chalcopyrite AgGaS2 (I-42d): theory against experiment

Lattice constant a
- calculated, DFT (PBEsol): 5.652 Å
- calculated, DFT (PBE): 5.774 Å
- calculated, PBE0: 5.766 Å
- calculated, vdW-DF2: 5.982 Å
- calculated, HSE06+D3: 5.701 Å
- calculated, DFT-LDA: 5.59 Å
- calculated, BLYP: 5.901 Å
- calculated, vdW-DF3-opt2: 5.741 Å
- calculated, r2SCAN meta-GGA: 5.751 Å
- calculated, r²SCAN+D3: 5.731 Å
- calculated, revTPSS: 5.779 Å
- calculated, OFR2: 5.702 Å
- calculated, HSE06 hybrid DFT: 5.766 Å
- calculated, optB86b-vdW: 5.75 Å
- lab: 5.755 Å (chalcopyrite, 298 K)
- lab: 5.75 Å (chalcopyrite, 300 K)
- lab: 5.757 Å
- lab: 5.757 Å (chalcopyrite)

C12
- calculated, rev-vdW-DF2: 57.5 GPa
- calculated, MACE-MPA-0 (machine-learned potential): 52.75 GPa
- calculated, vdW-DF2: 42.1 GPa
- calculated, DFT-LDA: 72.51 GPa
- calculated, HSE06 hybrid DFT: 54.6 GPa
- calculated, r2SCAN meta-GGA: 60.2 GPa
- calculated, B3LYP: 46.3 GPa
- calculated, PBE0: 55.9 GPa
- calculated, DFT (PBEsol): 65.08 GPa
- calculated, DFT (PBE): 52.1 GPa
- calculated, BEEF-vdW: 45.4 GPa
- calculated, MS2: 60.2 GPa
- calculated, OFR2: 67.6 GPa
- calculated, HSEsol: 64.3 GPa
- lab: 58.4 GPa (chalcopyrite, Brillouin scattering)
- lab: 56 GPa (average of published measurements)

C13
- calculated, r2SCAN meta-GGA: 59.7 GPa
- calculated, vdW-DF-cx: 60.3 GPa
- calculated, PBE0: 56.6 GPa
- calculated, optB86b-vdW: 57.4 GPa
- calculated, HSEsol: 63.7 GPa
- calculated, DFT (PBEsol): 62.62 GPa
- calculated, PET-OMAD-S (machine-learned potential): 58.1 GPa
- calculated, r²SCAN0: 60.9 GPa
- calculated, rVV10: 54.2 GPa
- calculated, PBE+D3: 59.3 GPa
- calculated, DFT (PBE): 51.4 GPa
- calculated, DFT-LDA: 68.48 GPa
- calculated, BLYP: 41.6 GPa
- calculated, r²SCAN+rVV10: 63.2 GPa
- lab: 59.2 GPa (chalcopyrite, Brillouin scattering)